{"compound": "rhombohedral CrSiTe3", "space_group": "R-3", "system": "+0.8% strain applied along the [1-100] axis", "method": "rVV10", "magnetic moment per atom [Bohr magnetons per atom]": 0.60, "measured": "unstrained CrSiTe3 (R-3): saturation moment per atom = 0.56 μB (single crystal, 2 K, vibrating sample magnetometry)"}